Compound	Space group	expt.	Functional	Cell volume per atom [Å3/atom]
B2 IrSc	No. 221	volume = 16.48 Å³/atom (diffraction)	SCAN	16.3
monoclinic CaO6Sr2W	No. 14	volume = 13.84 Å³/atom (293 K, diffraction)	rev-vdW-DF2	13.9
crocoite (CrO4Pb)	-	volume = 14.62 Å³/atom (diffraction)	r2SCANh	14.6
orthorhombic CsErSe3Zn	No. 63	volume = 29.45 Å³/atom (153 K, diffraction)	PBE+D3	29.0
β-Si2Th	-	volume = 20.38 Å³/atom (diffraction)	MS2	19.8
orthorhombic Bi2Ca	No. 63	volume = 30.82 Å³/atom (diffraction)	r2SCAN+rVV10	30.6
CaC2-type C2Ce	-	volume = 16.21 Å³/atom (diffraction)	MACE-MPA-0 (a learned potential that was trained on PBE), at its own relaxed structure and not DFT's	14.9
orthorhombic Ba2GdInSe5	No. 36	volume = 29.57 Å³/atom (153 K, diffraction)	revPBE+D3	29.1